Calculations on LiSbS2 (space group P3m1) with PBEsol yield a heat of formation of -0.60 eV/atom.
Calculations on a 2D form of zirconium disulfide (isotropic in-plane strain of +1.5%) with PBEsol yield a mean nearest-neighbour (NN) spacing of 2.585 angstrom, a thickness between the outermost atoms of 3.109 angstrom, a minimum first-shell distance around Zr of 2.585 angstrom and a longest center-to-vertex distance in the Zr coordination polyhedron of 2.585 angstrom.
With SevenNet-0 (machine-learned potential), we obtain for NiPdAl2 intermetallic (space group P21/m) a heat of formation of -0.77 eV/atom.
Calculations on Co3RuGeSi3 (space group R3) with MACE-MPA-0 (machine-learned potential) (remark: without LO-TO splitting) yield a highest Γ-point phonon frequency of 393 1/cm.
With PET-MAD-S 1.6 (machine-learned potential), we obtain for hexagonal-diamond germanium (space group P63/mmc) an isotropic shear modulus μ (Hill approximation) of 38.00 GPa, an aggregate Young's modulus Y (VRH) of 94.04 GPa, an energy relative to the P43212 phase of -183.6 meV per atom, a ν_H of 0.237, a theoretical Vickers hardness (H_v, empirical model) of 5.739 GPa and a v_L (polycrystal) of 4.590 km/s. Experimentally, Ge (Fd-3m) has a shear modulus of 54.8 GPa, a Young's modulus of 131.6 GPa (isotropic aggregate from single-crystal data), a Poisson's ratio of 0.207 (isotropic average of measured elastic constants), a microindentation hardness of 800 kgf/mm² (single crystal) and a longitudinal speed of sound of 5400 m/s (low frequency).
Calculations on the calcium scandium tantalum oxide Ca2ScTaO6 (space group P4/mmm) with r2SCAN+D3(BJ) (remark: doubtful) yield a hole effective mass (harmonic mean over directions) of 0.747 mₑ.
Calculations on Hg2Cd2S3Se (space group P3m1) with PET-OMat-S (machine-learned potential) yield a bulk modulus B of 49 GPa.
Calculations on ilmenite-type zinc metatitanate with PBEsol yield a volumetric mass density of 5.217 g/cm3, a mean nearest-neighbour (NN) spacing of 1.902 angstrom, a unit-cell parameter a of 5.068 angstrom, a cell parameter along the c axis of 13.85 angstrom and an average nearest-neighbor distance at the 6-coordinate Zn site of 2.120 angstrom. When ZnTiO3 (R-3) is measured, the density is 5.12 g/cm³ (298 K) and a = 5.078, c = 13.924 Å (single crystal, single-crystal X-ray diffraction).
With WC, we obtain for manganese distannide (space group I4/mcm) (-2.25% biaxial strain in (100), no Poisson relaxation) a density of states within about 0.2 eV of the Fermi energy of 0.527 states/eV per atom, a spin polarization ratio near the Fermi energy of -33.50 % and a highest spin moment of any atom of 2.170 μB. Measurements on unstrained MnSn2 (tetragonal, I4/mcm) find an ordered moment of 2.33 μB (for Mn, 4.2 K).
With HSE06@PBE, we obtain for Al4AsPSb2 (space group Pm) (P = 4.5 GPa) a calculated min. direct gap of 1.232 eV.
With LDA, we obtain for Ga3P2As (space group P3m1) (under uniaxial strain of +1.5% in the [0001] direction) a calculated E_g of 1.10 eV.
Calculations on Fe3Co (space group Cmmm) (+3% uniaxial strain along [010], other dimensions held) with PBE (remark: doubtful) yield an E_strain of 8.523 meV per atom.
Calculations on beta-brass (CuZn) with PBE yield a density of states within about 0.2 eV of the Fermi energy of 0.253 states/eV per atom.
Calculations on CuGaSSe (space group Cc) (+1.2% biaxial strain in the (100) plane) with PBE yield a longest center-to-vertex distance in the Se coordination polyhedron of 2.483 angstrom and a lattice strain perpendicular to the (100) planes of -0.763 %.
With PBEsol, we obtain for NbRu (space group Cmmm) a density of states within about 0.2 eV of the Fermi energy of 1.216 states/eV per atom, a Fermi-surface average of v_F of 4.494 10⁵ m/s and an energy relative to the P4/mmm phase of 118.7 meV per atom.
Calculations on Ga2AlAsSb2 (space group Imm2) with PET-OMat-S (machine-learned potential) yield an isotropic shear modulus μ (Hill approximation) of 31.35 GPa, an aggregate Young's modulus Y (VRH) of 77.73 GPa, a ν_H of 0.240, a theoretical Vickers hardness (H_v, empirical model) of 4.734 GPa, a v_L (polycrystal) of 4.353 km/s and a speed of sound (shear waves, polycrystal) of 2.547 km/s.